Computed values

SCAN+rVV10 predicts that Hf4Ir3RhPt4Zn4 (P-43m) has a DOS within ~0.4 eV of E_F of 0.484 states/eV per atom. LDA predicts that VW₃S₂Se₆ (P6̄m2) has a DOS within ~0.4 eV of E_F of 0.184 states/eV per atom, a spin polarisation in the vicinity of the Fermi level of -4.52 % and a largest local spin magnetic moment μ_spin of 0.568 μB. LDA predicts that ordered TaSe₀.₂₅S₂.₇₅ (Pm) has a DOS within ~0.4 eV of E_F of 0.180 states/eV per atom. r2SCAN predicts that Fe5Sn2Si (Cmmm) (remark: not the ground state; doubtful: it relaxed to a cell whose proportions differ from the given one's by over 8%) has a DOS within ~0.4 eV of E_F of 0.684 states/eV per atom, a spin polarisation in the vicinity of the Fermi level of -32.34 % and a largest local spin magnetic moment μ_spin of 2.903 μB. rev-vdW-DF2 predicts that Sb₃InTe₆ (R3m) has a DOS within ~0.4 eV of E_F of 0.219 states/eV per atom. PBEsol predicts that silicon ditelluride (Pa3̄) (+1.6% uniaxial strain along [111]) has a DOS within ~0.4 eV of E_F of 0.566 states/eV per atom. PBEsol+U gives Mg₂GdLi (I4/mmm) a DOS within ~0.4 eV of E_F of 0.700 states/eV per atom and a largest local spin magnetic moment μ_spin of 7.436 μB. HSE06 predicts that SrIrIn (Pnma) has a DOS within ~0.4 eV of E_F of 0.383 states/eV per atom. PBEsol predicts that Ni5Cu3In4 (P3m1) (at 16 GPa) has a DOS within ~0.4 eV of E_F of 0.490 states/eV per atom. PBEsol+SOC predicts that ScFeGe (I4/mmm) (spins ferromagnetic) has a DOS within ~0.4 eV of E_F of 0.622 states/eV per atom, a largest local spin magnetic moment μ_spin of 0.311 μB and a magnitude of the largest atomic orbital magnetic moment of 0.015 μB. In experiments on ScFeGe (P-62m), the ordered moment is 0.53 μB (for Fe, at 4 K, by neutron diffraction, on a single crystal). r2SCAN+SOC predicts that UGa₃ (Pm3̄m) has a DOS within ~0.4 eV of E_F of 0.501 states/eV per atom, a largest local spin magnetic moment μ_spin of 2.248 μB and a magnitude of the largest atomic orbital magnetic moment of 0.966 μB. Experiment gives UGa3 (Pm-3m) an ordered moment of 0.72 μB (Cu3Au type, for U, 4.2 K, neutron diffraction). PBEsol predicts that ScCu₇O₁₂ (Im3̄) (on the lattice of YCu7O12) has a DOS within ~0.4 eV of E_F of 0.451 states/eV per atom. HSE06 gives Fe₅Co₂Ni₅ (C2/m) (+2.25% shear strain between [010] and [001]) a DOS within ~0.4 eV of E_F of 0.302 states/eV per atom, a spin polarisation in the vicinity of the Fermi level of -32.65 % and a largest local spin magnetic moment μ_spin of 3.323 μB. r2SCAN predicts that CoNiCu₃ (Cm) (+5.4% shear strain between [001] and [010]) has a DOS within ~0.4 eV of E_F of 0.567 states/eV per atom, a spin polarisation in the vicinity of the Fermi level of -49.30 % and a largest local spin magnetic moment μ_spin of 1.967 μB. PBEsol predicts that Au₅Co (Cmmm) (spins alternating (001) planes) has a DOS within ~0.4 eV of E_F of 0.868 states/eV per atom, a largest local spin magnetic moment μ_spin of 1.778 μB and a total energy with respect to the ferromagnetically initialised solution of -7.78 meV per Co atom. PBEsol predicts that CuSnBi (Fddd) has a DOS within ~0.4 eV of E_F of 0.404 states/eV per atom. WC gives MoCoGe (Pnma) (at 6 GPa) a DOS within ~0.4 eV of E_F of 0.892 states/eV per atom. r2SCAN predicts that ordered Mg₀.₅Zn₀.₅Pd (Fm3̄m) (remark: doubtful: the k-mesh, or the interpolation on it, may be too coarse) has a DOS within ~0.4 eV of E_F of 0.324 states/eV per atom. MS2 predicts that TiNbSi₄ (C2/m) (+3% biaxial strain in the (001) plane, other dimensions held) has a DOS within ~0.4 eV of E_F of 0.429 states/eV per atom. PBEsol gives Co₂Sn₃ (P4̄c2) (+2% biaxial strain in the (001) plane) a DOS within ~0.4 eV of E_F of 0.728 states/eV per atom, a spin polarisation in the vicinity of the Fermi level of -11.81 %, a largest local spin magnetic moment μ_spin of 0.577 μB and an average in-plane stress (tensile positive) of 4.055 GPa. PBEsol predicts that Al₈N₂P₄SbAs (Fmm2) (+1.5% uniaxial strain along [001]) has a DOS within ~0.4 eV of E_F of 0.070 states/eV per atom, a strain energy of 0.834 meV/atom and a uniaxial tensile stress (negative in compression) of 0.949 GPa. vdW-DF-cx gives In2GaAs3 (C2/m) a DOS within ~0.4 eV of E_F of 0.314 states/eV per atom. r2SCAN gives Pb₃Nb₂HfO₉ (P3̄m1) a DOS within ~0.4 eV of E_F of 0.341 states/eV per atom. r2SCAN+D3(BJ) gives ZrSeTe (P2₁/m) a DOS within ~0.4 eV of E_F of 0.150 states/eV per atom and an energy relative to the C2/m ordering of 5.982 meV/atom. PBEsol gives Sm₂CrMoO₈ (I4̄m2) a DOS within ~0.4 eV of E_F of 1.371 states/eV per atom, a spin polarisation in the vicinity of the Fermi level of 97.84 % and a largest local spin magnetic moment μ_spin of 5.283 μB. PBEsol gives HfFePd₆ (P4/mmm) (on the lattice of HfTiPd6) (remark: doubtful: the average over energy may be far from the value at the Fermi level itself, and can even change the other way) a DOS within ~0.4 eV of E_F of 0.671 states/eV per atom. LDA gives InLiO (Pmmm) (at 2.5 GPa) a DOS within ~0.4 eV of E_F of 0.171 states/eV per atom. PBEsol gives WFeB2 (Pnma) (+2% uniaxial strain along [001]) a DOS within ~0.4 eV of E_F of 0.499 states/eV per atom, a strain energy of 3.396 meV/atom and a uniaxial tensile stress (negative in compression) of 5.769 GPa. vdW-DF-C09 predicts that CV₂ (Pbcn) has a DOS within ~0.4 eV of E_F of 0.656 states/eV per atom. HSE06 predicts that Mn₂Ag₅Ga (P2/m) has a DOS within ~0.4 eV of E_F of 0.302 states/eV per atom and a largest local spin magnetic moment μ_spin of 4.612 μB. PBEsol gives Sc6Bi2SbTe3 (C2/m) (-4.5% biaxial strain in the (001) plane, other dimensions held) a DOS within ~0.4 eV of E_F of 0.480 states/eV per atom, a strain energy of 51.77 meV/atom and an average in-plane stress (tensile positive) of -8.094 GPa. PBEsol gives TaNb₂WC₄ (R3m) (R3m order with 10% unlike pairs) a DOS within ~0.4 eV of E_F of 0.381 states/eV per atom.